According to r²SCAN, sodium cadmium phosphate [I-4] (under biaxial strain of +3% in the (100) plane, other dimensions fixed) has a mean nearest-neighbour distance of 1.758 angstrom, a minimum first-shell distance around Na of 2.362 angstrom and a largest Na–ligand distance in the first coordination shell of 2.385 angstrom.
At the HSE06 level, TaNbCr4 [F-43m] (on the lattice of HfNbCr4) (remark: without LO-TO splitting) shows a maximum zone-center phonon frequency (no LO-TO splitting) of 386 cm-1.
At the WC level, CrB-type GeY [Cmcm] shows an electronic density of states near the Fermi level (within about 0.2 eV) of 0.513 states/eV per atom and an avg. Fermi velocity vF of 4.493 10⁵ m/s.
According to AM05, ordered Ba0.5Ca0.5O [P6_3/mmc] has a mean clamped-ion dielectric constant of 4.335, a n∞ (orientational average) of 2.082 and a birefringence Δn (ne − no) of 0.011.
At the r²SCAN+D3(BJ)-ATM level, Al6NbTi4W [C2/m] shows a formation energy of -0.38 eV/atom.
At the PBEsol level, BaMgO2 [P4/nmm] (remark: doubtful: the cell is unstable against strain in DFT) shows a second-order elastic constant C11 of 98.90 GPa, a second-order elastic constant C12 of 175.0 GPa, a second-order elastic constant C13 of 42.74 GPa, a second-order elastic constant C33 of 173.6 GPa and a second-order elastic constant C44 of 39.77 GPa.
At the r²SCAN level, BaI6Rb2Sn [R3] shows a formation energy of -1.59 eV/atom.
According to r²SCAN, Cu3Hf [Pm-3m] (in the unit cell of VCu3) has a mean nearest-neighbour distance of 2.611 angstrom and a mean distance d_avg of the 12 nearest atoms from the Hf site of 2.611 angstrom.
According to HSE06, bismuth sodium titanate [P4mm] has a calculated direct gap Eg,dir of 4.304 eV. When Bi0.5Na0.5TiO3 (rhombohedral perovskite, R3c) is measured, the band gap is 3.3 eV.
According to PBE0, hafnium disulphide [R-3m] (remark: doubtful: the step to a band edge, which was taken from another method's bands, may not hold here) has a calculated E_gap of 2.69 eV. Experiment gives HfS2 (hexagonal) a band gap of 2.0 eV (indirect).
At the HSE12s level, Mo10TaTi [P-1] shows a calculated E_gap of 0.00 eV.
At the r²SCAN level, ordered Hf0.5Zr0.5AsS [Imm2] (remark: without LO-TO splitting) shows a maximum zone-center phonon frequency (no LO-TO splitting) of 324 cm-1.
According to r²SCAN+SOC, CaIrSn3 [I4mm] has an electronic density of states near the Fermi level (within about 0.2 eV) of 0.374 states/eV per atom.
According to HSE06, PtV4Zn [P4/mmm] (remark: without LO-TO splitting) has a maximum zone-center phonon frequency (no LO-TO splitting) of 337 cm-1.
At the PBEsol level, CoPtW2P4 [P-3m1] shows a resistivity ρ at 300 K of 37.5 μΩ·cm.
According to r²SCAN+SOC, ordered Cs0.5Rb0.5LiZnS2 [C2] has a cell volume per atom of 22.9 Å³/atom.